compound, symmetry, case, method, remark, result, measured
ordered GdGe0.5Si0.5, Amm2, under biaxial strain of -1.6% in the (001) plane, PBEsol, -, lattice constant a 3.821 Å; unit-cell parameter b 4.202 Å; c-axis lattice parameter 10.72 Å; ρ 8.009 g/cc; nearest-neighbor distance averaged over all atoms 2.724 Å; distance from silicon to the closest atom in its first coordination shell 2.521 Å, -
Ba2LaCu3O6, P4/mmm, -, PBE, doubtful: it includes the strain energy of another functional's geometry, ΔHf -1.94 eV/atom, -
magnesium germanium nitride (MgGeN2), P3m1, under biaxial strain of +1% in the (0001) plane, HSE03, -, calculated E_gap 0.88 eV, "MgGeN2 (Pna21): band gap = 4.28 eV (film, optical transmittance)"
B2 cobalt monoaluminide, Pm-3m, -, PBEsol, -, stiffness matrix element C44 154.9 GPa; Poisson's ratio νH in the Hill approximation 0.246; longitudinal sound speed in the polycrystalline material 7.477 km/s; transverse sound velocity vt of the polycrystalline aggregate 4.341 km/s; elastic Debye temperature θD 640.7 K, "Debye temperature = 630 K (calorimetric, adiabatic low-temperature calorimetry)"
W2PtGa5, P4/mmm, lattice parameters set to W2PtAl5 values, PBEsol, -, "nearest-neighbor distance averaged over all atoms 2.711 Å; ⟨dNN⟩ (Ga site, 12-fold coordination) 2.775 Å", -
3R-MoSSe, R3m, -, r²SCAN+rVV10, doubtful: it includes the strain energy of another functional's geometry, ΔHf -0.89 eV/atom, -
ordered Sn0.375Ge0.625, Pm, -, r2SCAN, -, V/N 27.5 Å3/atom, -
MgCaO2, R-3m, -, PBEsol, -, lattice constant a 3.184 Å; c-axis lattice parameter 15.62 Å; ρ 3.500 g/cc; nearest-neighbor distance averaged over all atoms 2.219 Å; distance from oxygen to the closest atom in its first coordination shell 2.183 Å; distance from oxygen to the furthest atom in its first coordination sphere 2.327 Å, -
InGa2N2Sb, Imm2, -, r2SCAN, -, mean density of states in a window of roughly ±0.2 eV centred on EF 0.161 states/eV per atom, -
WC-type vanadium(III) nitride, P-6m2, -, BLYP, -, V/N 9.0 Å3/atom, VN (Fm-3m): volume = 8.77 Å³/atom (diffraction)
Li2TiGeO5, P4/nmm, -, PBEsol, -, lattice constant a 6.608 Å; c-axis lattice parameter 4.420 Å; ρ 3.688 g/cc; nearest-neighbor distance averaged over all atoms 1.808 Å; distance from germanium to the closest atom in its first coordination shell 1.756 Å; distance from germanium to the furthest atom in its first coordination sphere 1.756 Å, "a = 6.611, c = 4.437 Å (X-ray powder diffraction)"
BaCaRu2O6, P4/mmm, -, MACE-MPA-0 (machine-learned potential), without LO-TO splitting, highest phonon wavenumber at q = 0 (without LO–TO splitting) 687 cm⁻¹, -